Calculated properties

With r²SCAN, we obtain for MgRhF6 (R-3) a volume of 12.1 Å³ per atom.

Calculations on YRu4Si6 (I-42m) with r²SCAN yield a volume of 16.1 Å³ per atom.

With GGA-PBEsol, we obtain for InGaPAs (Pmm2) a volume of 24.0 Å³ per atom.

With PET-MAD-S 1.6 (machine-learned potential), we obtain for KVN2 (Fd-3m) a volume of 17.3 Å³ per atom.

With MACE-MPA-0 (machine-learned potential), we obtain for AgNi2VS4 (P-42m) (+1% biaxial strain in the (001) plane) a volume of 21.3 Å³ per atom.

With r²SCAN, we obtain for MgLa2FeS6 (R-3) (remark: doubtful) a volume of 21.2 Å³ per atom.

With HSE06+D3, we obtain for C4H6Cl10Ge4 (P-1) (+0.5% uniaxial strain along [010]) a volume of 20.7 Å³ per atom.

Calculations on Sb2STe2 (R-3m) with vdW-DF2 yield a volume of 35.2 Å³ per atom.

Calculations on ordered Ga0.5Al0.5P (P3m1) (-1% biaxial strain in the (0001) plane) with GGA-PBEsol yield a volume of 20.0 Å³ per atom.

Calculations on V2CrRuN4 (P3m1) (-3.6% uniaxial strain along [1-100]) with GGA-PBEsol yield a volume of 8.4 Å³ per atom.

Calculations on Ge2H6O2S (Cmcm) (-2.25% uniaxial strain along [010]) with PET-OMat-S+D3(BJ) (machine-learned potential) yield a volume of 13.7 Å³ per atom.

Calculations on Sc5Pt4Sn (P4/mmm) with MACE-MPA-0 (machine-learned potential) yield a volume of 19.0 Å³ per atom.

With r2SCAN+rVV10, we obtain for CuAlOSe (P4/nmm) (at 0.5 GPa) a volume of 13.4 Å³ per atom.

With PET-MAD-S 1.6 (machine-learned potential), we obtain for Hf3Pd2Pb3 (P-62m) a volume of 21.3 Å³ per atom.

With GGA-PBEsol, we obtain for Ti4VAl3 (I4/mmm) a volume of 15.5 Å³ per atom.

With OFR2, we obtain for CsCl-type CoSi (Pm-3m) (-1% uniaxial strain along [111]) a volume of 10.4 Å³ per atom.

With HSE06, we obtain for Rb2NaCoH6 (P-3m1) a volume of 16.8 Å³ per atom.

Calculations on Ag2CdSiS3Te (Cm) (+2.4% biaxial strain in the (001) plane) with GGA-PBEsol yield a volume of 23.7 Å³ per atom.

With GGA-PBEsol, we obtain for MnGeO3 (R32) (remark: not the ground state) a volume of 10.3 Å³ per atom. When MnGeO3 (Pbca) is measured, the volume is 12.07 Å³/atom (diffraction).

With r2SCAN-L, we obtain for Sb2InSn (P4/mmm) (-1% biaxial strain in the (001) plane) a volume of 28.2 Å³ per atom.

Calculations on BSb (P4_2/mnm) with GGA-PBEsol yield a volume of 18.9 Å³ per atom.

Calculations on PdZn4 (Immm) with r²SCAN yield a volume of 14.1 Å³ per atom.

With GGA-PBEsol, we obtain for NaFeP (P4/nmm) (at 1.5 GPa) a volume of 15.3 Å³ per atom.

With GGA-PBEsol, we obtain for CoIr2Al4 (C2/m) a volume of 14.4 Å³ per atom.

With MACE-MPA-0 (machine-learned potential), we obtain for Ca3Sb2P (P-62m) a volume of 29.8 Å³ per atom.

With rev-vdW-DF2, we obtain for GeBi4Se7 (P-3m1) a volume of 27.8 Å³ per atom.

With GGA-PBEsol, we obtain for Cr3B2 (P4/mbm) a volume of 8.7 Å³ per atom.

Calculations on Ti3MoAl2 (P4/mmm) with GGA-PBEsol yield a volume of 15.7 Å³ per atom.

Calculations on Ag2CuInS4 (I-42m) (+0.8% biaxial strain in the (001) plane) with GGA-PBEsol yield a volume of 21.4 Å³ per atom.

Calculations on C18H10Cl2O2Se2 (P-1) (at 4 GPa) with rVV10 yield a volume of 9.7 Å³ per atom.

Calculations on Sn3PtSSe7 (Cm) with rVV10 yield a volume of 25.3 Å³ per atom.

Calculations on LaYO3 (R-3) (R-3 order with 61% unlike pairs) with GGA-PBEsol yield a volume of 15.7 Å³ per atom.